When AgBGe4N4 (space group P-43m) is calculated with HSE06, the calculated VBM–CBM gap is 2.2 eV.
We ran LDA on Cd₂PbSiBi₄ (space group I-42m, tetragonal) and found that its calculated VBM–CBM gap is 0.0 eV.
When MgZn₅S₆ (space group C222, orthorhombic) (-3% strain applied along the [001] axis) is calculated with AM05, the calculated VBM–CBM gap is 2.4 eV.
We ran AM05 on GeSiO₄ (space group P-42₁m, tetragonal) ((001) plane strained biaxially by +1.6%) and found that its calculated VBM–CBM gap is 3.0 eV.
We ran r2SCAN on NbRh₅ (space group Cmmm, orthorhombic) (-2.4% (010) biaxial strain, out-of-plane dimension fixed) and found that its calculated VBM–CBM gap is 0.0 eV.
We ran LDA on TaW₃S₂Se₆ (space group P-6m2, hexagonal) and found that its calculated VBM–CBM gap is 0.0 eV.
When LuLiSn₂ (space group P4/nmm, tetragonal) is calculated with HSE06, the calculated VBM–CBM gap is 0.0 eV.
When V₂O₅ (space group C2/c, monoclinic) (constrained to the Ta₂O₅ lattice) is calculated with HSE06, the calculated VBM–CBM gap is 2.6 eV. Measurements on unstrained V2O5 (orthorhombic layered (Pmmn)) find an optical gap of 2.3 eV (single crystal, 300 K, transmission EELS).